Simulation summary

1. Ti-Al compound Ti3Al5 [Pmmm, #47], +1% [100] uniaxial strain: PBE calculated Eg 0.00 eV
2. Zn3O2S [Imm2, #44], at 6 GPa: PBEsol calculated Eg 0.48 eV
3. monoclinic HfO2: HSE06@PBE calculated Eg 5.83 eV; vs lab value: band gap = 5.7 eV (monoclinic)
4. B1 PbS, starting from the halite prototype: GW (G0W0 from PBE) calculated Eg 0.59 eV; vs lab value: band gap = 0.42 eV (NaCl type, 300 K, direct)
5. beta-Ge3N4 [P63/m, #176], (0001) in-plane biaxial strain of +0.5%: GLLB-SC calculated Eg 3.27 eV
6. vanadium ruthenium oxide VRuO4 [Cmmm, #65]: LDA calculated Eg 0.00 eV
7. Co-Pt-Al compound Co2PtAl [Pmmm, #47], (100) in-plane biaxial strain of -1.6%: PBE calculated Eg 0.00 eV
8. SiGe [P-3m1, #164]: PBEsol (remark: doubtful: the gap is so narrow that the bands may be crossed or inverted) calculated Eg 0.13 eV; vs lab value: Si0.5Ge0.5 (alloy, amorphous): optical gap = 1.43 eV (film, hydrogenated a-Si,Ge:H, about 50 at.% Ge, magnetron sputtered, Tauc plot)
9. AgZrS2 [R3m]: PBE calculated Eg 0.00 eV
10. Sn5SiGe6 [P31m], +2% biaxial strain in the (0001) plane, other dimensions held: HSEsol (remark: doubtful: the step to a band edge, which was taken from another method's bands, may not hold here) calculated Eg 0.00 eV
11. Pd5CoSi2Ge [Amm2], -2% uniaxial strain along [100]: LDA calculated Eg 0.00 eV
12. InB3N3As [Pmm2, #25], at 0.5 GPa: LDA calculated Eg 0.00 eV
13. In3P2As [Cm, #8]: PBEsol calculated Eg 0.28 eV
14. antifluorite Rb2S: GW (G0W0 from LDA) calculated Eg 3.51 eV
15. In2GaAlN4 [Pm]: HSE06 calculated Eg 1.64 eV
16. Mg2YCP [P4mm]: r²SCAN (remark: doubtful: the gap is so narrow that the bands may be crossed or inverted) calculated Eg 0.05 eV
17. titanium tantalum vanadium oxide Ti2TaVO8 [Cmm2, #35]: PBE calculated Eg 0.00 eV
18. Ga2BAs3 [P3m1, #156], +2% (0001) biaxial strain, out-of-plane dimension fixed: r²SCAN calculated Eg 0.20 eV
19. MoSeTe, 2D sheet, under an in-plane biaxial strain of -1.2%: LDA calculated Eg 1.36 eV
20. MnNiB2P2 [Pm, #6], (010) in-plane biaxial strain of +2.4%: PBEsol calculated Eg 0.00 eV
21. Zn6S3Se2Te [P3m1, #156]: PBEsol (remark: doubtful: the gap is so narrow that the bands may be crossed or inverted) calculated Eg 0.14 eV
22. Hg3Bi2S2Cl8 [C2/m, #12], (001) in-plane biaxial strain of -1%: LDA calculated Eg 2.81 eV; vs lab value: unstrained Hg3Bi2S2Cl8 (C2/m): optical gap = 3.26 eV (at an unstated temperature, by optical measurement)
23. W4S3Se5 [P3m1, #156], +0.75% [0001] uniaxial strain: r2SCAN+D3(BJ) calculated Eg 0.83 eV
24. PbZrO2Se [P4mm], +2% biaxial strain in the (100) plane, other dimensions held: PBE0@PBE calculated Eg 3.71 eV